Simulation summary

- Sc₂Pd₂Ge [#15]: r2SCAN shear modulus 41.5 GPa, Young's modulus 112 GPa, Poisson ratio 0.35, density 7.07 g/cm³, hydrostatic bulk modulus 121 GPa, universal anisotropy index 0.88
- DyNiC₂ [#38]: r2SCAN shear modulus 107 GPa, Young's modulus 265 GPa, Poisson ratio 0.24, density 8.48 g/cm³, hydrostatic bulk modulus 162 GPa, universal anisotropy index 0.37
- Sr(OH)Cl [P63mc]: r2SCAN shear modulus 17.5 GPa, Young's modulus 45.8 GPa, Poisson ratio 0.31, density 3.13 g/cm³, hydrostatic bulk modulus 39.6 GPa, universal anisotropy index 0.21
- Nb₂RhPd [#123]: r2SCAN shear modulus 77.5 GPa, Young's modulus 208 GPa, Poisson ratio 0.34, density 10.3 g/cm³, hydrostatic bulk modulus 218 GPa, universal anisotropy index 2.8
- EuRu₂Ge₂ [#139]: r2SCAN shear modulus 60.2 GPa, Young's modulus 152 GPa, Poisson ratio 0.26, density 8.96 g/cm³, hydrostatic bulk modulus 105 GPa, universal anisotropy index 0.23
- La₂FeSi₂ [#12]: r2SCAN shear modulus 38.1 GPa, Young's modulus 95.1 GPa, Poisson ratio 0.25, density 5.64 g/cm³, hydrostatic bulk modulus 62.3 GPa, universal anisotropy index 0.44
- Mo2SeS3 [P3m1]: r2SCAN+rVV10 shear modulus 38.6 GPa, Young's modulus 94.2 GPa, Poisson ratio 0.22, density 5.44 g/cm³, hydrostatic bulk modulus 40.6 GPa, universal anisotropy index 5.0
- ScHfNiSi2 [C2/m]: r2SCAN shear modulus 91.2 GPa, Young's modulus 228 GPa, Poisson ratio 0.25, density 7.17 g/cm³, hydrostatic bulk modulus 150 GPa, universal anisotropy index 0.08
- Cs₃SnPSe₇ [#2]: r2SCAN+rVV10 shear modulus 7.3 GPa, Young's modulus 18.7 GPa, Poisson ratio 0.28, density 4.36 g/cm³, hydrostatic bulk modulus 13.9 GPa, universal anisotropy index 1.4 [measured: density 4.297 g/cm³ (triclinic, calculated from X-ray cell)]
- tetragonal TlS [I4/mcm]: r2SCAN+rVV10 shear modulus 15.2 GPa, Young's modulus 39.7 GPa, Poisson ratio 0.30, density 7.61 g/cm³, hydrostatic bulk modulus 32.8 GPa, universal anisotropy index 0.89 [measured: density 7.61 g/cm³ (tetragonal), bulk modulus 29 GPa (TlSe type (TlS I), polycrystal, 298 K, high-pressure X-ray diffraction)]
- Ni2In-type ytterbium(II) hydride: r2SCAN shear modulus 41.1 GPa, Young's modulus 102 GPa, Poisson ratio 0.24, density 9.28 g/cm³, hydrostatic bulk modulus 63.2 GPa, universal anisotropy index 0.37 [measured: YbH2 (Pnma): bulk modulus 40.2 GPa (powder, compression in methanol-ethanol); YbH2 (β): density 8.02 g/cm³ (X-ray)]
- Y₂Co₂In₂C [#12]: r2SCAN shear modulus 31.7 GPa, Young's modulus 84.5 GPa, Poisson ratio 0.33, density 6.72 g/cm³, hydrostatic bulk modulus 83.4 GPa, universal anisotropy index 3.3
- NaFeAs [P4/nmm]: r2SCAN shear modulus 31.1 GPa, Young's modulus 76.5 GPa, Poisson ratio 0.23, density 4.51 g/cm³, hydrostatic bulk modulus 46.8 GPa, universal anisotropy index 0.29 [measured: bulk modulus 52.3 GPa (powder, synchrotron X-ray diffraction below 2.1 GPa)]
- Pb₃Mn₅V₂O₁₆ [#164]: r2SCAN+U shear modulus 46.1 GPa, Young's modulus 123 GPa, Poisson ratio 0.34, density 6.43 g/cm³, hydrostatic bulk modulus 125 GPa, universal anisotropy index 0.49
- CaNF [#12]: r2SCAN shear modulus 34.1 GPa, Young's modulus 89.5 GPa, Poisson ratio 0.31, density 2.98 g/cm³, hydrostatic bulk modulus 76.2 GPa, universal anisotropy index 0.93
- Cs2NaAlSb2 [Ibam]: r2SCAN+rVV10 shear modulus 9.5 GPa, Young's modulus 24.5 GPa, Poisson ratio 0.29, density 4.25 g/cm³, hydrostatic bulk modulus 19.3 GPa, universal anisotropy index 1.8
- Yb₂Zn₁₇ [#166]: r2SCAN shear modulus 48.9 GPa, Young's modulus 124 GPa, Poisson ratio 0.26, density 8.21 g/cm³, hydrostatic bulk modulus 86.4 GPa, universal anisotropy index 0.08
- Be₄Te₃Se [#115]: r2SCAN shear modulus 45.3 GPa, Young's modulus 110 GPa, Poisson ratio 0.21, density 4.87 g/cm³, hydrostatic bulk modulus 63.4 GPa, universal anisotropy index 0.31
- CoZr6N4 [Cmcm]: r2SCAN shear modulus 125 GPa, Young's modulus 311 GPa, Poisson ratio 0.24, density 7.19 g/cm³, hydrostatic bulk modulus 200 GPa, universal anisotropy index 0.06
- Mg₃Au₄Al₂ [#12]: r2SCAN shear modulus 27.0 GPa, Young's modulus 74.0 GPa, Poisson ratio 0.37, density 9.39 g/cm³, hydrostatic bulk modulus 93.2 GPa, universal anisotropy index 3.0
- PdAu₂Sn₄ [#166]: r2SCAN shear modulus 16.6 GPa, Young's modulus 46.8 GPa, Poisson ratio 0.41, density 10.1 g/cm³, hydrostatic bulk modulus 84.7 GPa, universal anisotropy index 0.29
- Cr₃Ni₁₂Ga [#123]: r2SCAN shear modulus 94.3 GPa, Young's modulus 244 GPa, Poisson ratio 0.29, density 8.79 g/cm³, hydrostatic bulk modulus 196 GPa, universal anisotropy index 1.3
- BaMgSn₃ [#119]: r2SCAN shear modulus 5.7 GPa, Young's modulus 16.2 GPa, Poisson ratio 0.43, density 5.47 g/cm³, hydrostatic bulk modulus 38.3 GPa, universal anisotropy index 0.95
- Sr₂Pd₃AgAl₄ [#115]: r2SCAN shear modulus 20.7 GPa, Young's modulus 57.3 GPa, Poisson ratio 0.38, density 5.75 g/cm³, hydrostatic bulk modulus 81.1 GPa, universal anisotropy index 1.4
- strontium fluorotitanate [#225]: r2SCAN shear modulus 19.8 GPa, Young's modulus 52.9 GPa, Poisson ratio 0.34, density 2.63 g/cm³, hydrostatic bulk modulus 53.5 GPa, universal anisotropy index 11
- YScMo₂C₃ [#8]: r2SCAN shear modulus 89.3 GPa, Young's modulus 228 GPa, Poisson ratio 0.28, density 6.12 g/cm³, hydrostatic bulk modulus 168 GPa, universal anisotropy index 0.19
- MnNi₇As₂ [#139]: r2SCAN shear modulus 58.2 GPa, Young's modulus 157 GPa, Poisson ratio 0.35, density 8.24 g/cm³, hydrostatic bulk modulus 169 GPa, universal anisotropy index 1.7
- LaFe₂Al₉ [#141]: r2SCAN shear modulus 61.1 GPa, Young's modulus 148 GPa, Poisson ratio 0.22, density 4.21 g/cm³, hydrostatic bulk modulus 86.6 GPa, universal anisotropy index 0.11
- CuAu₂F₁₂ [#15]: r2SCAN shear modulus 14.6 GPa, Young's modulus 38.3 GPa, Poisson ratio 0.32, density 5.93 g/cm³, hydrostatic bulk modulus 33.3 GPa, universal anisotropy index 0.83
- ZrPdCuAl [F-43m]: r2SCAN shear modulus 39.3 GPa, Young's modulus 109 GPa, Poisson ratio 0.38, density 7.57 g/cm³, hydrostatic bulk modulus 152 GPa, universal anisotropy index 0.84
- Ca₂Pt₂Cu [#71]: r2SCAN shear modulus 37.7 GPa, Young's modulus 99.5 GPa, Poisson ratio 0.32, density 8.74 g/cm³, hydrostatic bulk modulus 89.8 GPa, universal anisotropy index 0.64
- YMg₂In₃ [#65]: r2SCAN shear modulus 36.5 GPa, Young's modulus 89.7 GPa, Poisson ratio 0.23, density 5.66 g/cm³, hydrostatic bulk modulus 55.1 GPa, universal anisotropy index 0.19